## Zn2HgMg2Te5 (space group R3m, rhombohedral)
LDA results
enthalpy of formation: -0.50 eV per atom

## Ga6InN5As2 (space group R3m, rhombohedral)
r2SCAN+D3(BJ) results
mean density of states in a window of roughly ±0.4 eV centred on E_F: 0.103 states/eV per atom

## Pt (space group Cmcm, orthorhombic)
PBEsol results
remark: without LO-TO splitting
highest Γ-point phonon frequency: 181 1/cm

## Ge2TeSe3 (space group P-3m1, trigonal)
LDA results
cell volume per atom: 21.9 Å3/atom

## AlCoIrNb (space group F-43m, cubic)
r2SCAN results
net spin moment: 0.50 μB/atom

## CdZnTe2 (space group Pmc21, orthorhombic)
r2SCAN results
cell volume per atom: 31.8 Å3/atom

## hexagonal CdTe, +0.5% strain applied along the [0001] axis
LDA results
cell volume per atom: 33.0 Å3/atom
measured: unstrained CdTe (F-43m): volume 34.01 Å³/atom (diffraction)

## SrZn2As2 (space group P-3m1)
SG4 results
cell volume per atom: 21.8 Å3/atom